At the DFT (r2SCAN) level, orthorhombic AcAu₃Ga₂ (space group Pnma) shows a magnetic moment of 0.00 μB/atom.
According to the Boltzmann equation for a metal (on r2SCAN's electron-phonon coupling, with PBEsol's spin-orbit correction), L12 TiPt₃ has an electron MFP at 300 K (r²SCAN, incl. SOC correction if any) of 28.0 nm, a phonon-limited electrical resistivity at 300 K (r2SCAN, including any spin-orbit correction) of 20.27 μΩ cm, an electrical resistivity of a square nanowire 8 nm wide at 300 K (r2SCAN, with any SOC correction) of 76.6 μΩ cm, a r2SCAN Drude scattering time τ of electrons at 300 K, including any SOC correction of 51.9 fs, a resistivity anisotropy ρ_max/ρ_min (r2SCAN, with any spin-orbit correction) of 1.00 and a lowest principal value of ρe-ph at 300 K from r2SCAN with any correction for spin-orbit interaction of 20.27 μΩ cm.
According to HSE06, of the electrons alone, at long wavelengths, hexagonal ScAlCO (space group P6₃mc) has a real part of the refractive index of 2.528 and a refractive index anisotropy (Δn) of 0.332.
At the DFT (r2SCAN) level, Zr2Be2In (space group P4/mbm) shows an average volume per atom of 16.7 Å³ per atom.
According to DFT (r2SCAN), La2NiPtO6 (space group P21/c) has a bulk modulus K of 169 GPa.
According to r2SCAN+U, monoclinic YNiF₅ (space group C2/c) has a bulk modulus K of 100 GPa.
According to phonons at Γ and the response to a field (r2SCAN), orthorhombic Mg₄TeSe₂S (space group Pmn2₁) (temperature: 600, bands: hse06, carriers: holes, doping: 19) has a total (electronic + ionic) dielectric constant passed to AMSET of 7.0 and an effective POP energy of 42 meV.
According to DFT (r2SCAN), monoclinic Sr₂As₂O₇ (space group C2/m) has a magnetic moment of 0.00 μB/atom.
At the r2SCAN+rVV10 level, orthorhombic K₂PdP₂ (space group Cmcm) shows a crystal density of 3.19 g/cc, a signed distance to the hull of all other phases (positive above) of -64 meV/atom and a cohesive energy per atom of 3.30 eV/atom. When K2PdP2 (Cmcm) is measured, the density is 3.142 g/cm³ (K2PdAs2 type, X-ray).
According to DFT (r2SCAN), a cubic Laves phase YAl₂(3 3 1) slab has an E_vac − EF of 3.43 eV.
According to r2SCAN+rVV10, rocksalt CeO has a ΔEf of -3.13 eV/atom.
At the r2SCAN with the gap of HSE06, with independent particles level, tetragonal MgCdZn₂Te₄ (space group I4̄2m) shows a highest principal refractive index n_max (λ → ∞) of 2.59 and a WDD single-effective-oscillator energy Eo of 4.9 eV.
According to DFT (r2SCAN), the (10-1) surface of Sm2Si2O7 (space group P21/c) (remark: 4f levels left out) has an IP of 7.21 eV.
According to an optimally tuned hybrid with spin-orbit coupling, hexagonal Pb(SeH)I (space group P6₃mc) has a theoretical bandgap energy of 2.25 eV.
At the hybrid DFT (HSE06) level, monoclinic Ca₃Mo₂O₉ (space group C2/c) shows an average volume per atom of 12.1 Å³ per atom.
At the r2SCAN+U level, NaSr2UF8 (space group I4/mmm) (remark: the magnetic order is undecided) shows a maximum magnetic moment on an individual atom of 2.57 μB, a saturation magnetization of 0.19 T and a ferromagnetic stabilization energy relative to the lowest competing magnetic order of 0.0 meV per magnetic atom.
According to DFT (r2SCAN), rhombohedral LiPd₆In₈ (space group R3̄) has an average volume per atom of 19.6 Å³ per atom.
According to strained cells' stresses (r2SCAN+rVV10), ThNiSn (space group F-43m) has a longitudinal elastic stiffness given to AMSET of 181 GPa.
According to DFT (r2SCAN), BeAl2SiN4 (space group Pc) has a modulus of elasticity in shear of 151 GPa and a modulus of elasticity in tension of 370 GPa.
At the r2SCAN+U level, orthorhombic MgV₂O₅ (space group Cmcm) shows a bulk modulus K of 111 GPa.
According to DFT (r2SCAN), tetragonal La₂ReO₅ (space group I4/m) has an average volume per atom of 15.1 Å³ per atom.
At the r2SCAN+DMFT at 600 K with a fixed double counting, paramagnetic, with an assumed rate for phonons level, cubic Tc₃Ru (space group Pm3̄m) (remark: with mostly assumed scattering) shows a ρ(T = 600 K) calculated within DMFT of 9.00 μΩ cm and a Seebeck coefficient S at T = 600 K from dynamical mean-field theory of -3.8 uV/K.
According to hybrid DFT (HSE06), orthorhombic Na₂HgF₆ (space group Pnnm) has a theoretical bandgap energy of 2.60 eV.
At the r2SCAN, for the best-conducting or the mean polarisation level, rhombohedral Sc₂BiTe (space group R3̄m) (remark: above a zero of ε1 at 0.99 eV that is too damped to count) shows a lowest plasmon resonance energy (max-conductivity or avg. polarization) of 15.92 eV.
At the DFT (r2SCAN) level, tetragonal SrBi₂Ta₂O₉ shows an average volume per atom of 13.4 Å³ per atom. Measurements on SrBi2Ta2O9 (I4/mmm) find a volume of 13.85 Å³/atom (diffraction).
At the AMSET without the carriers' screening of phonons (r2SCAN's bands fitted to HSE06's, with spin-orbit coupling) level, tetragonal Li₂SrSiTe₄ (space group I4̄2m) shows a Fröhlich scattering fraction for holes in the impurity-free crystal at 600 K of 99 %, a p-type power factor anisotropy at 600 K (AMSET, best-axis peak over worst-axis value at the same doping) of 1.9, a peak thermoelectric power factor (PF) for holes along the most favorable axis calculated with AMSET at 600 K of 3.9 μW/(cm K²), a σ (p = 10¹⁹ cm⁻³, 600 K, AMSET) of 22 S/cm and a hole drift mobility μ computed using AMSET at a carrier density of 10¹⁹ cm⁻³ and 600 K of 14 cm²/(V s).
According to the Boltzmann equation for a metal (r2SCAN, scaled by Ziman's formula, with PBEsol's spin-orbit correction), tetragonal La₂SbO (space group P4/nmm) has a r2SCAN Ziman electron-phonon resistivity at 77 K, SOC-corrected where applicable of 8.31 μΩ cm.
At the DFT (r2SCAN) level, cubic CaAl₂O₄ (space group Fd3̄m) shows a largest principal value of the r2SCAN BTE lattice thermal conductivity tensor at 300 K of 7.70 W/(m·K).
At the DFT (r2SCAN) level, monoclinic FeAs₄ (space group P2₁/c) shows an average volume per atom of 18.0 Å³ per atom.
According to r2SCAN+rVV10, an orthorhombic SrRhBi₂(0 0 1) slab (space group Cmcm) has a γ_surf of 0.65 J/m2.
At the DFT (r2SCAN) level, tetragonal YRu₂Si₂ (space group I4/mmm) shows an α²F-weighted log-average phonon energy from r2SCAN of 21.3 meV and a r2SCAN-calculated λ × mean-squared phonon energy of 213 meV².
At the HSE06 with spin-orbit coupling where it matters, over all directions level, CuIn2AsTe2 (space group I-4m2) shows an electron effective mass of 0.06 m0.